DFT results

Calculations on Cu2MgSiSSe3 [Cm, #8] (on the lattice of Cu2MnSiSSe3) with LC-ωPBE yield a calculated band gap of 7.03 eV.

Calculations on MgRhZn2O6 [R3, #146] (at 5 GPa) with PBEsol+DMFT yield a calculated band gap of 0.00 eV.

Calculations on NbCu2CoAl2 [Pmma, #51] with HSE06 yield a calculated band gap of 0.00 eV.

With PBEsol, we obtain for Ga4Se3S2 [C2/m] a calculated band gap of 0.00 eV.

Calculations on Mg3HgZn2S6 [Cm] with TASK yield a calculated band gap of 3.11 eV.

As measured, unstrained Cu3AsS4 (Pmn21) has a band gap of 1.24 eV. Calculations on Cu3AsS4 [P-43m, #215] (-2.4% biaxial strain in the (001) plane) with PBEsol yield a calculated band gap of 0.00 eV.

Experiment gives WO3 (hexagonal, P6/mmm) an optical gap of 3.17 eV (nanostructure, hydrothermal nanosheet film grown with 20% ethanol, UV-Vis Tauc plot). Calculations on hexagonal WO3 [P6/mmm, #191] (+1% biaxial strain in the (11-20) plane) with LDA yield a calculated band gap of 0.39 eV.

Calculations on NiAu5Ag2 [I4/mmm, #139] with PBEsol yield a calculated band gap of 0.00 eV.

In experiments on unstrained RhPdO2 (R-3m), the band gap is 0 eV (metallic, no gap). Calculations on delafossite RhPdO2 (-2.4% uniaxial strain along [0001]) with HSE06 yield a calculated band gap of 0.00 eV.

Calculations on Ba2La2O5 [P21/c, #14] (+1.5% biaxial strain in the (001) plane, other dimensions held) with r2SCAN yield a calculated band gap of 4.23 eV.

With r2SCAN, we obtain for Ti2FePd9 [P4/mmm] (+1.5% shear strain between [001] and [100]) a calculated band gap of 0.00 eV.

Calculations on UCuP2 [I4/mmm, #139] with v2-sregTM yield a calculated band gap of 0.00 eV.

With vdW-DF-C09, we obtain for Hf5MoCu2 [I4/mmm, #139] a calculated band gap of 0.00 eV.

Calculations on Pt3TaTeSe7 [Pm, #6] with TASK yield a calculated band gap of 0.00 eV.

As measured, unstrained ZnTiO3 (R-3) has a band gap of 3.06 eV. With r2SCAN, we obtain for ilmenite-type ZnTiO3 (+3% biaxial strain in the (0001) plane) a calculated band gap of 3.37 eV.

Calculations on C14H16Cl2N2O6 [P-1, #2] (+2.4% biaxial strain in the (100) plane) with DD-r²SCANH yield a calculated band gap of 4.17 eV.

With AM05, we obtain for Mg4VO5 [I4/m, #87] (spins up-up-down) a calculated band gap of 0.57 eV.

With HSE06, we obtain for K2ScTlBr6 [R3] a calculated band gap of 4.18 eV.

Calculations on Ga4TeSe3 [Cm, #8] (+2.4% uniaxial strain along [010]) with PBEsol0 yield a calculated band gap of 1.89 eV.

With HSE06, we obtain for Au6InSn2 [C2/m, #12] (+2.25% shear strain between [100] and [010]) a calculated band gap of 0.00 eV.

With HSE06, we obtain for SrPbSCl2 [P2/m, #10] a calculated band gap of 3.00 eV.

Calculations on C8H6Cl4 [P-1, #2] with r²SCAN+D3(BJ) yield a calculated band gap of 3.47 eV.

With evGW@r²SCAN, we obtain for In7P3As3Sb [Imm2, #44] (+3.38% shear strain between [100] and [001]) a calculated band gap of 0.48 eV.

Calculations on CaAg2GeO4 [I222] (on the lattice of SrAg2GeO4) with HSE06 (remark: doubtful) yield a calculated band gap of 0.90 eV.

Calculations on Sr6CSeCl6 [P4/mmm, #123] with LDA yield a calculated band gap of 0.00 eV.

Calculations on NbCo3B2 [P6/mmm, #191] with HSE06 yield a calculated band gap of 0.00 eV.

Calculations on Cu2TiSe2Te [Imm2, #44] (+1.5% biaxial strain in the (001) plane) with PBEsol yield a calculated band gap of 0.26 eV.

Calculations on Zn2SnPbW2O12 [P-3, #147] (on the lattice of Zn2SnGeW2O12) with GW (G₀W₀@r²SCAN) yield a calculated band gap of 3.02 eV.

With GW (G₀W₀@r²SCAN), we obtain for La2STeH2 [P-3m1, #164] (+2% uniaxial strain along [1-100]) a calculated band gap of 2.96 eV.

Calculations on Ti6Al2O [Fm-3m, #225] with vdW-DF-cx yield a calculated band gap of 0.00 eV.

With TASK, we obtain for NbW3SSe7 [P3m1] (at 4.5 GPa) a calculated band gap of 0.00 eV.

Calculations on YAg2Al2 [I4/mmm] with v2-sregTM yield a calculated band gap of 0.00 eV.